First-principles data

| Compound | Space group | Case | Method | Remark | Result | measured |
|---|---|---|---|---|---|---|
| AgCuGa2Se4 | I-4 | -2% biaxial strain in the (001) plane | PBEsol | - | energy relative to the unstrained structure 4.103 meV atom⁻¹; average in-plane stress (σ_xx + σ_yy)/2 (tensile > 0) -1.436 GPa | - |
| trigonal ordered Sn0.375Ge0.375Si0.25 | P3m1 | - | PET-OMAD-S (machine-learned potential) | - | bulk modulus B_0 56 GPa | - |
| orthorhombic Mo3Nb | Cmmm | - | SevenNet-l3i5 (machine-learned potential) | - | shear modulus (VRH average) 38.35 GPa; E_VRH 109.3 GPa; Poisson's ratio (Voigt–Reuss–Hill average) 0.425; longitudinal acoustic velocity (polycrystalline average) 5.519 km/s; transverse sound velocity v_t of the polycrystalline aggregate 1.995 km/s; Debye temperature from elastic constants 265.5 K | - |
| cubic SrHfO3 | Pm-3m | - | TASK | - | electron effective mass m* 0.50 m₀ | - |
| WZ gallium arsenide | - | - | r2SCAN+rVV10 | - | volume per atom 23 A^3/atom | GaAs (F-43m): volume 22.59 Å³/atom (diffraction) |
| tetragonal ordered Si0.75Sn0.25 | P-4m2 | -0.8% biaxial strain in the (001) plane | HSE06@PBE | - | calculated minimum direct band gap 1.053 eV | - |
| monoclinic Ti2Mo2Si3Ge | Pm | +1% biaxial strain in the (001) plane | PET-OMAD-S (machine-learned potential) | - | energy relative to the unstrained structure 0.862 meV atom⁻¹; average in-plane stress (σ_xx + σ_yy)/2 (tensile > 0) 0.939 GPa | - |
| tetragonal aluminum phosphate | I-4 | -0.75% biaxial strain in the (001) plane | PBEsol | - | frequency of the lowest Γ-point optical mode (negative values denote imaginary frequencies) 121.1 cm^-1 | - |
| cubic AlCo2W | Fm-3m | spins alternating (110) planes | PBE | - | total magnetic moment per atom 0.0 μ_B/atom | - |
| orthorhombic ZnCd3Te2Se2 | Amm2 | - | WC | - | calculated minimum direct band gap 0.303 eV | - |
| monoclinic NbTaK2O6 | Pm | +3% uniaxial strain along [001] | PBEsol | - | volume per atom 13 A^3/atom | - |
| tetragonal Co2Cs6O5 | P42/mnm | - | PBE+U | - | highest spin moment of any atom 2.520 μB | - |
| rhombohedral GaScY2N4 | R3m | on the lattice of Y2ScInN4 | LDA | - | calculated minimum direct band gap 1.365 eV | - |
| hexagonal AlW6SiC4 | P-6m2 | -2% uniaxial strain along [1-100] | PBEsol | - | D(E) averaged from about 0.4 eV below to about 0.4 eV above E_F 0.624 states/eV per atom; energy relative to the unstrained structure 4.669 meV atom⁻¹; uniaxial stress σ (positive in tension) -5.850 GPa | - |
| NbWSi2 | Pmmm | at 3 GPa | LDA | - | calculated band gap 0.0 eV | - |
| triclinic GaIn5As2P4 | P1 | -3% uniaxial strain along [010] | MACE-MPA-0+D3(BJ) (machine-learned potential) | - | volume per atom 25 A^3/atom | - |
| trigonal Eu3STe2 | P-3m1 | - | r2SCAN | doubtful | D(E) averaged from about 0.2 eV below to about 0.2 eV above E_F 0.333 states/eV per atom; DOS spin polarization near E_F 95.21 % | - |
| monoclinic AlYInN3 | P21 | - | PET-OMat-S+D3(BJ) (machine-learned potential) | - | heat of formation -1.1 eV atom⁻¹ | - |
| rhombohedral Na2SbNO6 | R32 | - | PET-OMat-S+D3(BJ) (machine-learned potential) | - | shear modulus (VRH average) 10.07 GPa; E_VRH 26.63 GPa; stiffness matrix element C11 52.19 GPa; stiffness matrix element C12 18.60 GPa; stiffness matrix element C13 13.41 GPa; stiffness matrix element C33 35.23 GPa | - |
| monoclinic sodium orthothioborate | C2/c | +4.5% shear strain between [001] and [010] | LDA | - | energy relative to the unstrained structure 1.487 meV atom⁻¹; shear component of the stress tensor 0.561 GPa | - |
| MoC | P63/mmc | - | PBE | - | volume per atom 10 A^3/atom | - |
| monoclinic Ga2Cd3SiO8 | Cm | - | r2SCAN | doubtful | direction-averaged hole mass m_h (harmonic mean) 2.077 m₀ | - |
| monoclinic ordered In0.75Ga0.25P | Cm | - | LDA | doubtful: the gap is so narrow that the bands may be inverted | direction-averaged hole mass m_h (harmonic mean) 0.082 m₀ | - |
| tetragonal copper indium telluride | I-42d | - | SevenNet-l3i5 (machine-learned potential) | - | volume per atom 31 A^3/atom | volume 29.33 Å³/atom (diffraction) |